Calculated properties

Formula & Symmetry & System & measured & Method & Bulk modulus B [GPa] \\
\hline
MgSn3O4 & P4mm & - & - & MACE-MPA-0+D3(BJ) (machine-learned potential) & 48 \\
body-centered cubic sodium & - & - & bulk modulus = 6.8 GPa (experimental value quoted from Kittel's table) & PBE+D3(BJ) & 9 \\
IrRuGeSi & Pmn21 & - & - & PET-OMat-S (machine-learned potential) & 200 \\
ScBa2TaO6 & P4/mmm & ordered P4/mmm structure with 67% unlike-atom pairs & - & MACE-MPA-0 (machine-learned potential) & 144 \\
EuZnAlP2 & P21/m & - & - & SevenNet-0 (machine-learned potential) & 69 \\
AgCuBr2 & R-3m & - & - & GFN1-xTB (tight binding) & 62 \\
ordered ScMg0.5Cd0.5AlO4 & Pm & - & - & MACE-MPA-0 (machine-learned potential) & 157 \\
ordered Hg0.5Cd0.5S0.5Se0.5 & Pmm2 & - & - & revPBE & 45 \\
FeCoNi2 & P-3m1 & - & - & PET-OMat-S (machine-learned potential) & 174 \\
Mg3Hg3As2P & P-6 & - & - & PET-OMat-S (machine-learned potential) & 51 \\
HfZr2V2N5 & R-3m & - & - & PET-MAD-S 1.6 (machine-learned potential) & 247 \\
ordered SnS1.25Se0.25Te0.5 & Cm & - & - & PET-OMAD-S (machine-learned potential) & 34 \\
HfZrMo4N6 & R3 & - & - & PET-OMat-S (machine-learned potential) & 291 \\
ordered In0.5Al0.5Sb & P3m1 & - & - & LDA & 52 \\
gallium phosphate (GaPO4) & I-4 & - & - & r²SCAN & 26 \\
SnSi5C6 & P3m1 & - & - & GFN1-xTB (tight binding) & 201 \\
ilmenite-type zinc metagermanate & - & - & - & MACE-MPA-0 (machine-learned potential) & 161 \\
wurtzite InSb & P63mc & - & InSb (F-43m): bulk modulus = 48.31 GPa & GGA-PBEsol & 43 \\
NbTaC2 & P4/mmm & - & - & PET-OMat-S (machine-learned potential) & 300 \\
antiperovskite Ca3SnO & Pm-3m & - & - & SevenNet-l3i5 (machine-learned potential) & 57 \\
chalcopyrite copper gallium diselenide & I-42d & - & bulk modulus = 71 GPa (chalcopyrite) & PET-MAD-S 1.6 (machine-learned potential) & 64 \\
CaVAsO6 & Cm & - & - & PET-OMat-S (machine-learned potential) & 37 \\
Al3Nb3N8 & Pm & - & - & SevenNet-l3i5 (machine-learned potential) & 117 \\
Ta4Co7Ge6 & Im-3m & - & - & MACE-MPA-0 (machine-learned potential) & 200 \\